Task: estimate the sX-LDA result for a two-dimensional (2D) nanosheet of Br6 In1 Rh1 [C2] (N = 2 layers).
Answer: electron affinity 4.70 eV

Q: What does r²SCAN give for substitutional Cl on the F site (site 3 of 3) in Ag1 F5 Mg2 [Cmcm] (site fraction 1/30)?
A: The theoretical widest band gap in the vicinity of the Fermi level is 2.712 eV and the theoretical E_gap (HOMO-LUMO) is 2.712 eV.

Q: What does HSE give for MgZnO2 [P2/m]?
A: The theoretical widest band gap in the vicinity of the Fermi level is 4.001 eV and the theoretical E_gap (HOMO-LUMO) is 4.001 eV.
As measured, MgZnO2 (alloy, P63mc) has a band gap of 4.5 eV (film).

Task: estimate the r²SCAN result for an Ir1 Nb2 Si2(100) slab [P4/mbm] (film 12.2 angstroms in thickness).
Answer: surface energy σ 2.43 J/m²

Q: What does r2SCAN+rVV10+SOC give for Si substituting for Al (site 6 of 6) in PtNiCu2Al6 [P3m1] (1 in 24) (remark: doubtful: it includes the strain energy of another functional's geometry)?
A: The substitutional energy is 0.91 eV.

Task: estimate the HSEsol result for Al1 N1 Ti1 [I-4m2].
Answer: theoretical band gap 0.00 eV

Q: What does r2SCAN+rVV10 give for BaZnO2 (barium zincate) [P3_121]?
A: The mean atomic volume is 16.6 Å³ per atom.
As measured, it has a volume of 17.00 Å³/atom (diffraction).

Task: estimate the HSE result for substitutional Pb on the K site in Au1 Br6 K2 Mn1 [P-1] (site fraction 1/6).
Answer: theoretical widest band gap in the vicinity of the Fermi level 1.984 eV, theoretical E_gap (HOMO-LUMO) 0.797 eV, total magnetization of the cell 13 Bohr magnetons and maximum local spin moment 4.585 Bohr magnetons

Q: What does N12 give for an ordered HfTa0.5Nb0.5Ge(001) slab [Immm] (film 14.7 angstroms in thickness)?
A: The work function is 2.95 eV.

Q: What does GGA-PBEsol give for a (001)-oriented surface of FeNb2O6 (iron(II) niobate) [C2/m] (film 11.9 angstroms in thickness)?
A: The work function is 3.42 eV.

Task: estimate the GGA-PBEsol result for substitutional Bi on the Sb site (site 4 of 5) in As1 In7 P1 Sb5 [P1] (site fraction 1/10).
Answer: substitutional energy 0.32 eV

Q: What does GGA-PBEsol give for Cl6 K3 Y1 [R-3] (remark: doubtful)?
A: The electron effective mass is 0.67 m0.

Task: estimate the BEEF-vdW result for substitutional Hg on the Zn site in In2 Ni1 Rh4 Zn1 [P4/mmm] (site fraction 1/4).
Answer: N(E) within ~0.4 eV of E_F 0.692 states/eV per atom, spin polarisation of the electronic states near the Fermi level -38.92 %, total magnetization of the cell 7.762 Bohr magnetons and maximum local spin moment 0.905 Bohr magnetons

Task: estimate the HISS result for Sb substituting for S (site 1 of 2) in a sheet of ZrS2Br2 (8.33% Sb).
Answer: theoretical widest band gap in the vicinity of the Fermi level 1.472 eV, theoretical E_gap (HOMO-LUMO) 1.472 eV, total magnetization of the cell 1 Bohr magnetons and maximum local spin moment 0.179 Bohr magnetons

Task: estimate the PET-MAD-S 1.6 (machine-learned potential) result for As2 Be4 P1 Rb1 [C2/m].
Answer: mean atomic volume 17.1 Å³ per atom

Q: What does HSE give for Cu1 Ir2 Sc3 [P4/mmm]?
A: The N(E) within ~0.4 eV of E_F is 0.350 states/eV per atom.

Task: estimate the r²SCAN result for a Ga4 Mn3(0001) slab [R-3m] (film 6.5 angstroms in thickness).
Answer: N(E) within ~0.2 eV of E_F 0.560 states/eV per atom and spin polarisation of the electronic states near the Fermi level -34.55 %

Q: What does GGA-PBEsol give for Ba2 Ga1 Pt3 [Pmm2]?
A: The N(E) within ~0.4 eV of E_F is 0.517 states/eV per atom.

Q: What does GGA-PBEsol give for the neutral Sb self-interstitial in Sb2 Sc1 Y1 [P-3m1] (relative to the pure elements, supercell of 36 atoms)?
A: The E_form is 2.02 eV.

Q: What does HISS give for a neutral Sb vacancy (site 1 of 3) in Sc6Sb5Se [C2/m] (36-atom cell)?
A: The N(E) within ~0.4 eV of E_F is 0.256 states/eV per atom.

Q: What does GGA-PBEsol give for As2 Ni1 Pd1 Y2 [Pmc2_1]?
A: The N(E) within ~0.4 eV of E_F is 0.392 states/eV per atom.

Q: What does r²SCAN give for Ca2CoCu2O5 [Cmmm]?
A: The formation energy is -1.79 eV per atom.

Q: What does r2SCAN+D3(BJ) give for a two-dimensional (2D) nanosheet of ordered Hf0.5Ti0.5S2 [C2/m] (N = 3 layers)?
A: The ionisation energy is 6.39 eV.

Q: What does r²SCAN give for a neutral S vacancy (next to 1 Cd, 1 Mg and 2 Zn) in MgCdZn4S6 [R3] (48-atom cell)?
A: The average outward displacement of the defect's nearest neighbors is -0.229 Å and the largest displacement of a host atom is 0.788 Å.

Q: What does AM05 give for a neutral missing Rb atom in Ag1 F2 Rb1 [R-3m] (28-atom simulation cell)?
A: The total magnetization of the cell is 1 Bohr magnetons and the maximum local spin moment is 0.100 Bohr magnetons.

Task: estimate the r²SCAN result for a Cu5 La4 Y1(110) slab [P4/mmm] (film 5.0 angstroms in thickness).
Answer: surface energy σ 0.85 J/m²

Q: What does r²SCAN give for C3 N1 Ti2 Zr2 [R-3m]?
A: The mean atomic volume is 11.5 Å³ per atom.

Task: estimate the HSE result for an Ag4 Cu1(110) slab [P4/mmm] (film 6.1 angstroms in thickness).
Answer: work function 4.20 eV

Task: estimate the optPBE-vdW result for a (10-10)-oriented surface of FeB2 (iron diboride) [P6_3/mmc] (film 7.2 angstroms in thickness).
Answer: N(E) within ~0.2 eV of E_F 0.353 states/eV per atom, spin polarisation of the electronic states near the Fermi level -29.22 % and maximum local spin moment 0.732 Bohr magnetons

Q: What does r²SCAN give for Cd substituting for Zn in In2MnZnF6 [Fm-3m] (1 in 4)?
A: The lattice parameter a is 8.443 Å, the ⟨d_NN⟩ (dopant site, 6-fold coordination) is 2.222 Å and the relative change in volume per atom is 3.517 %.

Task: estimate the rVV10 result for substitutional W on the Ta site in Co1 Si1 Ta1 [F-43m] (site fraction 1/8).
Answer: substitutional energy 1.60 eV

Q: What does MACE-MPA-0 (machine-learned potential) give for a Mn3 Ni5 Pt2(110) slab [Pmmm] (film 6.3 angstroms in thickness)?
A: The surface energy σ is 1.61 J/m².